First-principles data

DFT-PBE predicts that Co3NiSi8 (Cmmm) (-1% uniaxial strain along [100]) has an a of 7.526 Å, a lattice parameter b of 10.80 Å, a cell parameter along the c axis of 3.794 Å, a calculated density of 4.956 g/cm³, an average nearest-neighbour interatomic distance of 2.310 Å and a shortest center-to-vertex distance in the Co coordination polyhedron of 2.301 Å.
DFT-PBEsol gives LiInO2 (I41/amd) (-3.6% biaxial strain in the (001) plane) an a of 4.183 Å, a cell parameter along the c axis of 10.03 Å, a calculated density of 5.819 g/cm³, an average nearest-neighbour interatomic distance of 2.110 Å, a shortest center-to-vertex distance in the O coordination polyhedron of 2.110 Å and a longest O–X distance (X = first-shell neighbor) of 2.231 Å. Experiment gives unstrained LiInO2 (I41/amd) a = 4.312, c = 9.342 Å (single crystal, diffraction).
DFT (r2SCAN) predicts that monoclinic ordered SnS1.5Te0.5 (C2) (under an applied pressure of 1.5 GPa) has an a of 11.83 Å, a lattice parameter b of 5.659 Å, a cell parameter along the c axis of 5.790 Å, a calculated density of 4.386 g/cm³, an average nearest-neighbour interatomic distance of 2.466 Å and a shortest center-to-vertex distance in the S coordination polyhedron of 2.414 Å.
DFT-PBEsol gives orthorhombic MgCd2Se3 (Immm) an a of 3.948 Å, a lattice parameter b of 5.581 Å, a cell parameter along the c axis of 11.85 Å, a calculated density of 6.183 g/cm³ and an average nearest-neighbour interatomic distance of 2.771 Å.
DFT-PBE predicts that HfTiN2 (Pmmn) (at 3 GPa) has an a of 3.051 Å, a lattice parameter b of 5.283 Å, a cell parameter along the c axis of 5.247 Å, a calculated density of 9.989 g/cm³, an average nearest-neighbour interatomic distance of 2.176 Å and a shortest center-to-vertex distance in the Hf coordination polyhedron of 2.220 Å.
DFT-PBE gives K2NaScF6 (P4/mmm) (-0.8% biaxial strain in the (110) plane) an a of 6.122 Å, a cell parameter along the c axis of 4.244 Å, a calculated density of 2.715 g/cm³, an average nearest-neighbour interatomic distance of 2.237 Å, a shortest center-to-vertex distance in the Sc coordination polyhedron of 1.987 Å and a longest Sc–X distance (X = first-shell neighbor) of 2.122 Å.
DFT-PBE gives hexagonal La5CrSn3 (P63/mcm) an a of 9.803 Å and a cell parameter along the c axis of 6.804 Å.
DFT (r2SCAN) predicts that orthorhombic Ta6NbC7 (Immm) has an a of 3.154 Å, a lattice parameter b of 4.469 Å, a cell parameter along the c axis of 22.10 Å, a calculated density of 13.46 g/cm³ and an average nearest-neighbour interatomic distance of 2.226 Å.
DFT-PBE gives MnRhHg2 (Fm-3m) (at 3 GPa) (remark: doubtful) an a of 6.499 Å.
PBE+D3(BJ) predicts that monoclinic ordered In0.5Ga0.5Se (Pm) has an a of 6.764 Å, a lattice parameter b of 3.886 Å, a cell parameter along the c axis of 8.443 Å, a calculated density of 5.315 g/cm³, an average nearest-neighbour interatomic distance of 2.509 Å and a conventional unit cell angle β of 105.3 °.
PBE+U gives orthorhombic Gd2Cu3Ga5 (Ibam) an a of 10.33 Å, a lattice parameter b of 11.77 Å and a cell parameter along the c axis of 5.900 Å.
rev-vdW-DF2 gives hexagonal NbW2Mo3S6Se6 (P-62m) an a of 5.655 Å, a cell parameter along the c axis of 12.54 Å, a calculated density of 6.767 g/cm³, an average nearest-neighbour interatomic distance of 2.481 Å, a shortest center-to-vertex distance in the W coordination polyhedron of 2.425 Å and a longest W–X distance (X = first-shell neighbor) of 2.425 Å.